Compound & Space group & System & Functional & Result & measured \\
\hline
tetragonal calcium thiogallate (CaGa$_2$S$_4$) & I4/m & - & DFT-PBEsol & volume per atom 23.0 Å³ per atom & CaGa2S4 (P21/c): volume 22.55 Å³/atom (270 K, diffraction) \\
CdHg3MgSe5 & Imm2 & at 4.5 GPa & DFT-HSE06 & reflectance at 589 nm 23.67 %; RI at 589 nm 2.813; extinction coefficient at 193 nm 1.522 & - \\
tetragonal Sc$_4$FeCo & P4/mmm & - & BEEF-vdW & N(E) within ~0.2 eV of E$_F$ 0.601 states/eV per atom; spin polarization around the Fermi energy 19.59 %; maximum local spin moment 0.896 Bohr magnetons & - \\
rhombohedral Sc$_4$PtNi$_2$Sn & R-3m & - & DFT-HSE06 & formation energy -0.76 eV per atom & - \\
rhombohedral SnBiSe$_3$ & R-3 & (0001) in-plane biaxial strain of -0.8% & rev-vdW-DF2 & volume per atom 29.1 Å³ per atom & - \\
hexagonal Mg$_4$CuPdGe$_2$ & P-6m2 & under uniaxial strain of +2% in the [1-100] direction & BEEF-vdW & N(E) within ~0.2 eV of E$_F$ 0.369 states/eV per atom; strain energy per atom 1.137 meV per atom; stress along the uniaxial loading direction (positive for tension) 0.958 GPa & - \\
monoclinic BaSrCuAsO & Cm & - & DFT-PBEsol & volume per atom 22.2 Å³ per atom & - \\
tetragonal MgCdSi$_2$As$_4$ & I-4 & - & DFT-HSE06 & calculated E$_g$ 1.91 eV & - \\